## TiAu5 (Cmmm, #65), under an applied pressure of 10 GPa
HSEsol results
computed bandgap energy: 0.00 eV

## ordered TiS0.5Se0.5Te (Pm, #6)
rVV10 results
V/N: 24.7 Å^3/atom

## ordered RuNiGe0.5Si0.5 (P4mm, #99)
PBEsol+SOC results
average DOS within approximately ±0.2 eV of the Fermi level: 1.126 states/eV per atom
maximum local spin moment: 0.628 μ_B
maximum absolute local orbital moment: 0.047 μ_B

## Au5Zn (P2/m, #10)
LDA results
average DOS within approximately ±0.4 eV of the Fermi level: 0.271 states/eV per atom

## Sc2TiCu3 (Cmmm, #65), at the lattice parameters of Sc2TiPd3
HSE03 results
average DOS within approximately ±0.2 eV of the Fermi level: 0.564 states/eV per atom
electron spin polarization in an energy window around EF: -7.39 %
maximum local spin moment: 1.406 μ_B

## delta-TaNO
PET-OMAD-S (machine-learned potential) results
V/N: 13.0 Å^3/atom
experiment: TaNO (P21/c): volume 10.66 Å³/atom (diffraction)

## FrPdH2 (Cmcm, #63)
HISS results
average DOS within approximately ±0.4 eV of the Fermi level: 0.153 states/eV per atom

## CuSbTe (C2/c), on the lattice of AuSbTe
B3PW91 results
computed bandgap energy: 0.95 eV

## CuAlSiSe4 (I-4, #82)
r²SCAN results
remark: doubtful
CBM effective mass: 0.28 m0

## B2 PdCu
SCAN+rVV10 results
V/N: 12.9 Å^3/atom
experiment: volume 13.34 Å³/atom (diffraction)

## Ta2Ir (I4/mmm, #139)
optPBE-vdW results
V/N: 17.2 Å^3/atom

## Zn2Si (Fm-3m, #225), under biaxial strain of +1% in the (001) plane
PBEsol results
lowest optical-branch frequency at the BZ center (negative for an imaginary mode): 133.3 cm-1

## CaMgSe2 (P4/mmm, #123)
LDA results
V/N: 22.2 Å^3/atom

## NbRu2Cu (P4/mmm, #123)
r²SCAN results
ΔEf: -0.11 eV atom⁻¹

## PbAg2Se2 (I4/mmm)
LDA results
V/N: 21.4 Å^3/atom

## ZrTiNbN3 (P312, #149)
PET-OMat-S (machine-learned potential) results
bulk elastic modulus: 248 GPa

## CuHg2GaS4 (I-42m, #121)
r²SCAN results
remark: doubtful: the gap is so narrow that the bands may be inverted
CBM effective mass: 0.05 m0

## MgScTiCSn (Pmmm, #47), uniaxial [010] strain of +0.75%
HSE06 results
V/N: 16.8 Å^3/atom

## Ta2Pd (I4/mcm, #140)
optB86b-vdW results
average DOS within approximately ±0.2 eV of the Fermi level: 0.981 states/eV per atom

## B6P2AsSb3 (P3m1, #156)
TASK results
CBM effective mass: 0.38 m0

## In2Ga2BN5 (R3m, #160)
r²SCAN results
D_calc: 6.255 g/cm3
⟨dNN⟩: 1.860 Å
length of lattice vector a: 3.221 Å
unit cell dimension c: 39.88 Å
mean distance d_avg of the 4 nearest atoms from the B site: 1.817 Å

## YNi2B2C (I4/mmm, #139), under biaxial strain of -1.2% in the (100) plane
HSE06 results
computed bandgap energy: 0.00 eV
experiment: unstrained YNi2B2C (I4/mmm): band gap 0 eV (a metal, no gap)

## Pb2SnBr6 (R-3m), at 3 GPa
r2SCAN+rVV10 results
volume strain εV: -11.03 %

## CsNaPdH2 (R3m)
PET-OMat-S (machine-learned potential) results
lowest optical-branch frequency at the BZ center (negative for an imaginary mode): -47.48 cm-1